Computed values

When a sheet of Sb2STe2 (-0.75% biaxial strain in its plane) is calculated with GGA-PBEsol, the computed VBM–CBM gap is 0.86 eV.

We ran SCAN on an ultrathin sheet of InGaSSe and found that its E_vac − E_VBM is 6.16 eV.

Experimentally, TlS (α-NaFeO2 type, R-3m) at ambient pressure has an optical gap of 1.0 eV (normal conditions, approximate, optical absorption). We ran r2SCAN meta-GGA on TlSe-type thallium monosulfide (P = 4 GPa) and found that its computed smallest valence-to-conduction band gap at the same k-point is 1.002 eV.

When trigonal Ag₂LiCl₂Br in P3m1 (+3% (0001) biaxial strain, out-of-plane dimension fixed) is calculated with GLLB-SC, the computed smallest valence-to-conduction band gap at the same k-point is 3.588 eV.

When monoclinic CrVS₄ in P2/m is calculated with PBE+D3(BJ), the computed VBM–CBM gap is 0.00 eV.

We ran DFT-LDA on monoclinic Ge₅Si₆C₅ in Cm and found that its distance from carbon to the closest atom in its first coordination shell is 1.857 Å and its first-shell C bond distance (max.) is 2.048 Å.

We ran GGA-PBEsol on tetragonal VTaO₄ in P-4m2 (P = 4.5 GPa) and found that its lattice parameter along the a axis is 3.409 Å, its cell parameter along the c axis is 4.944 Å, its volumetric mass density is 8.551 g cm⁻³, its avg. NN distance r_NN is 1.984 Å and its mean bond length between the V site and its 4 nearest neighbours is 1.995 Å.

We ran GGA-PBEsol on FeSeS in Pmn21 (+1.2% biaxial strain in the (100) plane) and found that its strain energy is 3.959 meV per atom and its mean in-plane normal stress in the tension-positive convention is 3.756 GPa.

We ran EAM (force field) on trigonal Co₃Ni₄Cu in P3m1 (ε_biax = -1% in the (10-10) plane) and found that its strain energy is 1.960 meV per atom and its mean in-plane normal stress in the tension-positive convention is -2.861 GPa.

We ran r2SCAN meta-GGA on Li2InAlTe4 in I-4 (remark: doubtful: it includes the strain energy of another functional's geometry) and found that its E_form is -0.83 eV atom⁻¹.

As measured, MnF2 (P42/mnm) has a bulk modulus of 88.3 GPa (ultrasonics). When rutile-type manganese difluoride is calculated with GGA-PBE, the K_0 is 84 GPa.

When monoclinic nickel diphosphide (+1.6% (100) biaxial strain, out-of-plane dimension fixed) is calculated with DFT-LDA (remark: without LO-TO splitting), the ω_max(Γ) is 445 cm^-1.

When tetragonal Hf₂Ag in I4/mmm (ε_biax = +1.5% in the (001) plane) is calculated with CHGNet 0.3.0 (machine-learned potential) (remark: doubtful: it relaxed to a cell whose proportions differ from the given one's by over 8%), the average volume per atom is 20.6 Å³/atom.

When cubic perovskite rubidium magnesium fluoride in Pm-3m is calculated with WC, the Poisson's ratio (Hill) is 0.239, the polycrystalline longitudinal sound velocity is 5.654 km s⁻¹, the polycrystalline shear wave velocity is 3.310 km s⁻¹ and the elastic-constant Debye temperature T_D is 459.2 K.

We ran GFN1-xTB (tight binding) on trigonal ordered Sn₀.₂Si₀.₈C in P3m1 and found that its lowest optical phonon frequency at Γ (imaginary shown as negative) is 87.65 cm^-1.

In experiments on BeCl2 (Ibam), the volume is 22.58 Å³/atom (diffraction). We ran r2SCAN+D3(BJ) on SiS2-type beryllium chloride and found that its average volume per atom is 21.9 Å³/atom.

When cubic anhydrous zinc sulfate in F-43m (P = 1.5 GPa) is calculated with HSE06@PBE, the computed smallest valence-to-conduction band gap at the same k-point is 6.400 eV.

As measured, LuNi2B2C (I4/mmm) has a = 3.463 Å (298 K). When LuNi2B2C in I4/mmm is calculated with GGA-PBEsol, the lattice parameter along the a axis is 3.431 Å, the cell parameter along the c axis is 10.47 Å, the volumetric mass density is 8.783 g cm⁻³, the avg. NN distance r_NN is 1.834 Å, the distance from carbon to the closest atom in its first coordination shell is 1.490 Å and the first-shell C bond distance (max.) is 1.490 Å.

When KZnP in P63/mmc (-1% biaxial strain in the (0001) plane) is calculated with GGA-PBE, the lowest optical phonon frequency at Γ (imaginary shown as negative) is 56.12 cm^-1.

We ran GGA-PBE on tetragonal Ag₂SnCl₆ in P4/mnc and found that its average volume per atom is 29.8 Å³/atom.

When NiAs-type platinum monobismuthide is calculated with GGA-PBE (remark: without LO-TO splitting), the ω_max(Γ) is 159 cm^-1.

We ran GGA-PBE on monoclinic PtNi₃Al₄ in Pm (under uniaxial strain of +2% in the [010] direction) and found that its electronic DOS in a window of about ±0.2 eV centered on the Fermi energy is 0.371 states/eV per atom, its strain energy is 3.328 meV per atom and its uniaxial normal stress (compression negative) is 3.986 GPa.

We ran Tersoff (force field) on monoclinic ordered Si₀.₅Ge₀.₅ in C2/c (P = 2 GPa) and found that its average volume per atom is 20.8 Å³/atom.

When tetragonal Na₂VF₆ in P4₂/mnm is calculated with PBE+U, the largest on-site spin moment is 0.990 μB.